DFT results

* SrCl<sub>2</sub> (P-62m): rSCAN (remark: doubtful: it includes the strain energy of another functional's geometry) formation energy -2.82 eV/atom [experiment: SrCl2 (Fm-3m): formation enthalpy -828.4 kJ/mol (298 K)]
* YGaO<sub>3</sub> (R3c): SevenNet-0 (machine-learned potential) formation energy -2.70 eV/atom
* PtNiGeSi (Pmn2<sub>1</sub>): DFT (PBE) (remark: doubtful: it includes the strain energy of another functional's geometry) formation energy -0.39 eV/atom
* ordered Sn<sub>0.125</sub>Si<sub>0.375</sub>Ge<sub>0.5</sub> (Cm): PET-MAD-S 1.6 (machine-learned potential) formation energy 0.06 eV/atom
* ordered HfSnS<sub>1.5</sub>Se<sub>2.5</sub> (Cm), atomically thin sheet, layer count 1: r2SCAN+D3(BJ) formation energy -1.00 eV/atom
* Hf4ZrN5 (Immm): rev-vdW-DF2 (remark: doubtful: it includes the strain energy of another functional's geometry) formation energy -2.05 eV/atom
* AgCuS (Cmcm): LAK (remark: doubtful: it includes the strain energy of another functional's geometry) formation energy -0.27 eV/atom
* Cr3Si (Pm-3n): DFT-LDA (remark: doubtful: it includes the strain energy of another functional's geometry) formation energy -0.35 eV/atom [experiment: formation enthalpy -33.7 kcal/mol (298 K)]
* SnGeSi (P3m1): PET-OMat-S (machine-learned potential) formation energy 0.12 eV/atom
* B3As2Sb (P3m1): DFT (PBEsol) formation energy 0.17 eV/atom
* Pt<sub>3</sub>Te<sub>2</sub>Se<sub>2</sub>S<sub>2</sub> (P1): DFT (PBEsol) formation energy -0.39 eV/atom
* Se<sub>7</sub>S (I4/mmm): DFT (PBE) formation energy 0.23 eV/atom
* SnPb2GeSe4 (P4/mmm): r2SCAN meta-GGA formation energy -0.43 eV/atom
* Ba<sub>2</sub>Li<sub>2</sub>CS (P-6m2): PET-MAD-S 1.6 (machine-learned potential) formation energy -0.53 eV/atom
* Si<sub>4</sub>GeC (Pm): PET-MAD-S 1.6 (machine-learned potential) formation energy 0.48 eV/atom
* ordered PbS<sub>0.5</sub>Se<sub>0.5</sub> (R-3m): PET-MAD-S 1.6 (machine-learned potential) formation energy -0.69 eV/atom
* Pd2GeSi (Cm): MACE-MPA-0 (machine-learned potential) formation energy -0.50 eV/atom
* Sc2O3 (R-3c): DFT (PBE) (remark: doubtful: it includes the strain energy of another functional's geometry) formation energy -3.53 eV/atom [experiment: Sc2O3 (Ia-3): formation enthalpy -1908 kJ/mol]
* SnSi5 (P3m1): DFT (PBEsol) formation energy 0.10 eV/atom
* β-quartz GeO<sub>2</sub>: DFT (PBE) formation energy -1.56 eV/atom [experiment: GeO2 (phase not stated): formation enthalpy -538 kJ/mol (298 K)]
* Mn<sub>3</sub>Ir (P6<sub>3</sub>/mmc): DFT (PBE) formation energy -0.17 eV/atom
* ordered Ta<sub>1.5</sub>Nb<sub>1.5</sub>Sn (Pmm2): LAK (remark: doubtful: it includes the strain energy of another functional's geometry) formation energy -0.08 eV/atom
* Cs2NO8I (I-4m2): DFT (PBE) (remark: doubtful) formation energy -0.36 eV/atom
* Li<sub>2</sub>ZnGeO<sub>4</sub> (C2/m): DFT (PBEsol) formation energy -1.87 eV/atom
* fluorite-type PtAl<sub>2</sub>: DFT (PBEsol) formation energy -0.86 eV/atom [experiment: formation enthalpy -252 kJ/mol (quoted from the de Boer and Pretorius compilations)]
* Sc<sub>2</sub>Al<sub>3</sub>InN<sub>6</sub> (C2/m): r2SCAN meta-GGA formation energy -1.23 eV/atom
* MgCd<sub>2</sub>S<sub>3</sub> (Pmn2<sub>1</sub>): r2SCAN meta-GGA formation energy -1.08 eV/atom
* NbWTe4 (Cm), sheet, 1 layer: PET-OMAD-S (machine-learned potential) (remark: doubtful: it includes the strain energy of another functional's geometry) formation energy -0.25 eV/atom
* Sn<sub>3</sub>PbI<sub>8</sub> (P-3m1): PBEsol+D3(BJ) (remark: doubtful: it includes the strain energy of another functional's geometry) formation energy -0.91 eV/atom
* CrB-type NbB: r2SCAN meta-GGA formation energy -0.85 eV/atom
* ordered W<sub>0.6</sub>Mo<sub>0.4</sub>Si<sub>2</sub> (C2/m): DFT (PBEsol) formation energy -0.51 eV/atom
* HfCoNiSi<sub>2</sub> (C2/m): SevenNet-l3i5 (machine-learned potential) formation energy -0.78 eV/atom